Simulation summary

Pca2₁ ZrO₂, (101) growth plane, +2% biaxial strain by r²SCAN+rVV10 (remark: not checked against measurements) => lattice constant a 5.282 Å, lattice constant b 5.162 Å, lattice constant c 5.091 Å
polar orthorhombic (Pca21) Hf0.5Zr0.5O2 with La on 12.5% of the cation sites and compensating vacancies on 3.12% of the O sites, (111) film at 0% biaxial strain, one quasi-random Hf14Zr14La4O62 cell by r2SCAN (remark: not checked against measurements) => lattice constant a 5.295 Å, lattice constant b 5.140 Å, lattice constant c 5.182 Å
w-AlN with 12.5% of the cation sites occupied by Mg and 12.5% by Hf (dopants filling adjacent c-planes in sequence), σ = 0, Al₃₆Mg₆Hf₆N₄₈ supercell by r2SCAN (remark: not checked against measurements) => lattice constant a 3.181 Å, lattice constant c 5.132 Å
polar orthorhombic (Pca21) ZrO2 with Gd on 6.25% of the cation sites, Si on 3.12% of the cation sites and compensating vacancies on 1.56% of the O sites, stress-free, one quasi-random Zr29Gd2SiO63 cell by r2SCAN (remark: not checked against measurements) => lattice constant a 5.291 Å, lattice constant b 5.095 Å, lattice constant c 5.122 Å
B1-phase Al₀.₇₅Sc₀.₂₅N with Zr occupying 18.8% of the cation sites and 6.25% of the cation sites vacant for charge compensation, zero external stress, random alloy modelled by one Al₂₄Sc₁₂Zr₉N₄₈ SQS by r2SCAN (remark: not checked against measurements) => lattice constant a 4.315 Å
w-GaN:Sc with Sc at 50% of cation sites, (0001) layer biaxially strained by -3%, one Ga₂₄Sc₂₄N₄₈ quasirandom cell, no configurational averaging by LDA (remark: not checked against measurements) => lattice constant a 3.258 Å, lattice constant c 5.256 Å
ZrO₂:Ca (Pca2₁, 3.12% cation-site substitution, 1.56% of O sites vacant for charge balance), (111) layer biaxially strained by -1%, one Zr₃₁CaO₆₃ quasirandom cell, no configurational averaging by r²SCAN+rVV10 (remark: not checked against measurements) => lattice constant a 5.250 Å, lattice constant b 5.049 Å, lattice constant c 5.087 Å
zinc blende AlN with Zn on 8.33% of the cation sites and Ti on 8.33% of the cation sites, stress-free, one quasi-random Al40Zn4Ti4N48 cell by r2SCAN (remark: not checked against measurements) => lattice constant a 4.406 Å
hexagonal CaLi₂ by r2SCAN => lattice constant a 6.236 Å, lattice constant c 10.137 Å [experimental value: a = 6.29, c = 10.268 Å (powder)]
layered hexagonal (held flat) GaN with In on 33.3% of the cation sites, clamped to the wurtzite phase's (0001) plane at 0% biaxial strain, one quasi-random Ga32In16N48 cell by PBEsol (remark: not checked against measurements) => lattice constant a 3.299 Å, lattice constant c 5.301 Å
wurtzite-type ZnO with sodium substituted on 16.7% and aluminum on 16.7% of the cation sites, zero external stress, random alloy modelled by one Zn₃₂Na₈Al₈O₄₈ SQS by PBEsol (remark: not checked against measurements) => lattice constant a 3.262 Å, lattice constant c 5.200 Å
w-AlN:B with B at 8.33% of cation sites, (0001) layer biaxially strained by 0%, one Al₄₄B₄N₄₈ quasirandom cell, no configurational averaging by LDA (remark: not checked against measurements) => lattice constant a 3.046 Å, lattice constant c 4.876 Å
Al,Ta-codoped polar orthorhombic HfO₂ (Pca2₁) with 12.5% Al and 12.5% Ta on the cation sites, zero external stress, random alloy modelled by one Hf₂₄Al₄Ta₄O₆₄ SQS by PBEsol (remark: not checked against measurements) => lattice constant a 5.264 Å, lattice constant b 4.942 Å, lattice constant c 5.006 Å
anatase TiO2 with 2 Al for Ti and 1 O vacancy in 8 formula units, lowest arrangement found, (001) film at +2% biaxial strain, space group P-1, the ideal anatase cell's axes a ≤ b by r²SCAN+rVV10 (remark: not checked against measurements) => lattice constant a 3.472 Å, lattice constant b 3.695 Å, lattice constant c 10.172 Å, volume per formula unit 31.94 Å³, largest deviation of a cell angle from 90° 11.4 degrees
NaCl-type ZrAs by PBEsol (remark: the lattice has imaginary phonons at 295 K in one or more functionals) => lattice constant a 5.403 Å [experimental value: a = 5.434 Å (B1)]
w-AlN:Y with Y at 50% of cation sites, zero external stress, random alloy modelled by one Al₂₄Y₂₄N₄₈ SQS by PBEsol (remark: not checked against measurements) => lattice constant a 3.512 Å, lattice constant c 5.112 Å
perovskite SrZrO3, (001) film at 0% biaxial strain, space group Pnma, pseudocubic axes a ≤ b by r²SCAN+rVV10 (remark: not checked against measurements) => lattice constant a 4.100 Å, lattice constant b 4.100 Å, lattice constant c 4.102 Å, volume per formula unit 68.96 Å³, mean bond angle at the anions that join octahedra 155.7 degrees, largest deviation of a cell angle from 90° 0.4 degrees
perovskite-type GdScO₃, (001) epitaxial film at a biaxial misfit strain of +1%, P21/m phase, pseudocubic axes chosen so that a ≤ b by PBEsol (remark: not checked against measurements) => lattice constant a 3.978 Å, lattice constant b 3.978 Å, lattice constant c 3.910 Å, volume per formula unit 61.81 Å³, mean bond angle at the anions that join octahedra 141.0 degrees, largest deviation of a cell angle from 90° 3.0 degrees
ZrP (space group Fm-3m) by r2SCAN => lattice constant a 5.291 Å [experimental value: a = 5.263 Å (α, NaCl type)]
Al₀.₇₅Sc₀.₂₅N with 8.33% cation-site B doping in the layered-hexagonal (h-BN-type) phase, layers held planar, pinned to the wurtzite polymorph's (0001) surface mesh, biaxial in-plane strain of +1%, cation disorder from a single Al₃₂Sc₁₂B₄N₄₈ SQS by r2SCAN (remark: not checked against measurements) => lattice constant a 3.242 Å, lattice constant c 4.520 Å
polar orthorhombic (Pca21) HfO2 with Al on 6.25% of the cation sites and Nb on 6.25% of the cation sites, (001) film at -2% biaxial strain, one quasi-random Hf28Al2Nb2O64 cell by r²SCAN+rVV10 (remark: not checked against measurements) => lattice constant a 5.130 Å, lattice constant b 4.879 Å, lattice constant c 5.087 Å
wurtzite Al0.67Sc0.33N with Zn on 2.08% of the cation sites and Ti on 2.08% of the cation sites, stress-free, one quasi-random Al30Sc16TiZnN48 cell by LDA (remark: not checked against measurements) => lattice constant a 3.255 Å, lattice constant c 4.907 Å
Y/F co-doped CaTiO₃ perovskite (1 Y replacing Ti and 1 F replacing O per 8 f.u.), most stable configuration found, fully relaxed, P1 symmetry, pseudocubic a ≤ b ≤ c by r²SCAN+rVV10 (remark: not checked against measurements) => lattice constant a 3.853 Å, lattice constant b 3.858 Å, lattice constant c 3.874 Å, volume per formula unit 57.57 Å³, mean bond angle at the anions that join octahedra 150.7 degrees, largest deviation of a cell angle from 90° 1.3 degrees
layered hexagonal (held flat) AlN with compensating vacancies on 4.17% of the cation sites and compensating vacancies on 4.17% of the N sites, σ = 0, Al₄₆N₄₆ supercell by LDA => lattice constant a 3.284 Å, lattice constant c 4.108 Å
wurtzite Al0.67Sc0.33N with Zn on 18.8% of the cation sites and compensating vacancies on 6.25% of the N sites, stress-free, one quasi-random Al23Sc16Zn9N45 cell by r2SCAN (remark: not checked against measurements) => lattice constant a 3.338 Å, lattice constant c 4.988 Å
anatase TiO2 with 1 Ge for Ti in 16 formula units, stress-free, space group P-4m2, the ideal anatase cell's axes a ≤ b by PBEsol (remark: not checked against measurements) => lattice constant a 3.762 Å, lattice constant b 3.762 Å, lattice constant c 9.567 Å, volume per formula unit 33.84 Å³
GaN (wurtzite, P6_3mc), (0001) growth plane, +2% biaxial strain by r²SCAN+rVV10 (remark: not checked against measurements) => lattice constant a 3.240 Å, lattice constant c 5.124 Å
orthorhombic MoYC₂ (space group Pnma, No. 62), short axis b, intermediate axis a, long axis c by r2SCAN => lattice constant a 5.702 Å, lattice constant b 3.396 Å, lattice constant c 10.756 Å
anatase-type TiO₂ with Sn occupying 7 of the Ti sites in 8 formula units, single quasirandom supercell with P4̄2m symmetry at zero stress, a ≤ b along the ideal anatase axes by LDA (remark: not checked against measurements) => lattice constant a 3.934 Å, lattice constant b 3.934 Å, lattice constant c 10.188 Å, volume per formula unit 39.42 Å³
layered hexagonal ZnO, held flat, lattice-matched in plane to wurtzite (0001), biaxially strained by +1% by r²SCAN+rVV10 (remark: not checked against measurements) => lattice constant a 3.258 Å, lattice constant c 4.751 Å
Zr5Pb3 (space group P63/mcm) by r2SCAN => lattice constant a 8.625 Å, lattice constant c 5.867 Å [experimental value: a = 8.53 Å (Mn5Si3 type)]
orthorhombic Nb₂B₃ (space group Cmcm, No. 63) by RPBE => lattice constant a 3.3285 Å, lattice constant b 19.6218 Å, lattice constant c 3.1475 Å